Computed values

Q: What does r2SCAN+rVV10 give for Ca2Ag5Zn5 (No. 47)?
A: The volume per atom is 18.5 Å³ per atom.

Task: estimate the r2SCAN+rVV10 result for Na2HgO2 (No. 139).
Answer: calculated density 6.19 g/cm^3, decomposition energy (negative if stable) -146 meV atom⁻¹ and E_coh 2.97 eV per atom

Q: What does r2SCAN give for PtAgBi2 (P-3m1)?
A: The O adsorption energy (r2SCAN) is 1.141 eV, the adsorption energy of OOH calculated with the r²SCAN functional is 3.59 eV and the difference in adsorption energy (O minus OOH) at the r2SCAN level is -2.45 eV.

Q: What does r2SCAN give for a (001)-oriented surface of HfTeO5 (No. 15)?
A: The surface energy σ is 1.21 J m-2.

Q: What does HSE06 give for Cd3Se2S (No. 9)?
A: The computed E_gap is 1.65 eV.

Task: estimate the r2SCAN, against HSE06's band edges result for a Fe-for-Ge substitution (Fe_Ge) in GeSiS4 (No. 82).
Answer: donor ionization energy 3.08 eV, E_A − E_V 1.26 eV and depth of the defect's deepest level from the nearer band edge 1.26 eV

Q: What does G0W0@r2SCAN give for MgGeP2 (No. 122)?
A: The computed G0W0 band gap is 2.31 eV.
As measured, MgGeP2 (sphalerite, F-43m) has a band gap of 2.0 eV.

Q: What does r2SCAN give for the (131) surface of LaNiAg (Cmcm) (no spin)?
A: The surface energy σ is 0.93 J m-2.

Task: estimate the HSE06+D3 result for BaMgTe2O7 (No. 40).
Answer: formation energy -1.91 eV per atom

Q: What does r2SCAN give for Mg3WN4 (No. 31)?
A: The degree of flatness of the equilibrium particle shape is 1.169 and the surface energy weighted by Wulff facet area fractions is 1.45 J m-2.

Q: What does r2SCAN give for Nd2MnN3 (No. 71) (remark: 4f moments left out)?
A: The net magnetic moment μ is 0.00 μ_B/atom.

Q: What does r2SCAN give for a (14-50)-oriented surface of W6Mo (No. 148)?
A: The surface energy σ is 3.48 J m-2.

Task: estimate the r2SCAN result for AcAu2Cd4 (No. 136).
Answer: net magnetic moment μ 0.00 μ_B/atom

Q: What does G0W0 with spin-orbit coupling give for Li2ZnSe2 (No. 156)?
A: The computed E_gap is 2.99 eV.

Q: What does r2SCAN+rVV10 give for hcp Tm (P63/mmc) (no spin)?
A: The calculated density is 9.43 g/cm^3 and the electronic density of states at the Fermi level N(E_F) is 1.572 per eV per atom.
Measurements on Tm (hcp, P63/mmc) find a density of 9.32 g/cm³ (298 K).

Task: estimate the r2SCAN result for O at an interstitial site (O_i) in Mo2GaC MAX phase (No. 194).
Answer: E_b of one added O atom 2.12 eV, relaxation volume of one O interstitial 4.9 Å3 and difference in total cell magnetic moment (with minus without one interstitial O atom) 0.00 Bohr magnetons

Task: estimate the r2SCAN+rVV10 result for rock-salt YS (Fm-3m).
Answer: calculated density 4.80 g/cm^3, decomposition energy (negative if stable) -33 meV atom⁻¹, E_coh 6.01 eV per atom and electronic density of states at the Fermi level N(E_F) 0.44 per eV per atom
When it is measured, the density is 4.95 g/cm³ (cubic, theoretical density).

Q: What does r2SCAN give for Fe5Ge (No. 164)?
A: The volume per atom is 12.0 Å³ per atom.

Task: estimate the rev-vdW-DF2 result for SbSe2 (No. 12).
Answer: calculated density 5.70 g/cm^3 and decomposition energy (negative if stable) 2 meV atom⁻¹

Q: What does r2SCAN+rVV10 give for a (201)-oriented surface of La4N3F (No. 65)?
A: The work function is 2.32 eV.

Task: estimate the r2SCAN result for the (100) surface of Sr2Mg2Bi3 (C2/m).
Answer: adsorption energy of intact N2 (r²SCAN) -0.38 eV

Q: What does r2SCAN+rVV10 give for a (211)-oriented surface of AgCuZnSnTe4 (No. 82)?
A: The surface energy σ is 0.47 J m-2.

Task: estimate the the study of a defect (r2SCAN, against HSE06's band edges) result for a Ti-for-Sn substitution (Ti_Sn) in BeZnSn2As4 (No. 82).
Answer: ΔE_f of the defect at midgap under optimal growth conditions for its formation 1.10 eV and E_form (lowest-energy defect site, midgap E_F, growth conditions favouring the defect) 1.10 eV

Q: What does r2SCAN give for Bi16CrSn15O56 (No. 2) (remark: the magnetic order is undecided)?
A: The maximum on-site magnetic moment is 1.73 Bohr magnetons and the saturation magnetisation μ_0M_s is 0.02 T.

Task: estimate the r2SCAN result for chalcopyrite CuAlS2 (I-42d).
Answer: ε_∞ (r2SCAN) 5.99

Q: What does HSE06 give for SrZnF4 (No. 88)?
A: The computed E_gap is 7.50 eV.

Q: What does r2SCAN+rVV10 give for Ac2MnO5 (Pnma)?
A: The calculated density is 9.16 g/cm^3, the decomposition energy (negative if stable) is 7 meV atom⁻¹ and the E_coh is 6.38 eV per atom.

Q: What does r2SCAN give for CaPd3O4 (No. 223)?
A: The net magnetic moment μ is 0.00 μ_B/atom.

Task: estimate the r2SCAN+rVV10 result for GeI2Cl (No. 12).
Answer: volume per atom 38.5 Å³ per atom

Task: estimate the r2SCAN result for La4Sb3 (No. 220).
Answer: volume per atom 32.9 Å³ per atom
Experiment gives La4Sb3 (I-43d) a volume of 32.08 Å³/atom (diffraction).

Q: What does the study of adsorption in HSE06+D4 (starting from r2SCAN's structures) give for a (010)-oriented surface of AgGeSiP3 (No. 9) (slab: large)?
A: The ΔE_ads(CO) at the HSE06-D4 level is -0.44 eV.

Q: What does r2SCAN give for a (100)-oriented surface of Pd4Au3Zn (No. 139) (remark: on (100), S next to Au and Pd, H to Pd)?
A: The r2SCAN H2S* dissociation barrier is 0.31 eV, the r2SCAN transition-state energy for H2S dissociation is -0.525 eV and the E_ads(dissociated H2S, adjacent fragments, r2SCAN) is -1.36 eV.